ScZn₃AlO₆ in No. 160 (pressure: 4.5 GPa) was studied in GW (G₀W₀@r²SCAN), where its computed E_gap equals 4.26 eV.
Within HSE, SnPt₂SSe₅ in No. 156 is found to have a computed E_gap of 0.60 eV.
Within HSE06+D3(BJ), C₉H₁₁NO₃ in No. 1 (pressure: 2 GPa) (remark: doubtful: the cell isn't fully relaxed) is found to have a computed E_gap of 4.51 eV.
Within GW (G₀W₀@HSE06), BaCu₂Se₂ in No. 62 (+2.4% biaxial strain parallel to (001), zero out-of-plane strain) is found to have a computed E_gap of 1.52 eV. Experimentally, unstrained BaCu2Se2 (Pnma) has a band gap of 1.63 eV (diffuse reflectance).
Within r²SCAN, ScHfAu₄Si₂ in No. 38 (biaxial ε_∥ = -2.4%, (001) plane) is found to have a computed E_gap of 0.00 eV.
Al₂GeSe in No. 122 (biaxial ε_∥ = -2.4%, (001) plane) was studied in HSE, where its computed E_gap equals 1.63 eV.
Within GGA-PBEsol, CuAlBr₄ in No. 82 (lattice parameters set to CuGaBr₄ values) is found to have a computed E_gap of 2.36 eV. As measured, unstrained CuAlBr4 (P-42c) has an optical gap of 4.39 eV (powder, diffuse reflectance onset).
HfRh₅ in No. 65 was studied in HSEsol, where its computed E_gap equals 0.00 eV.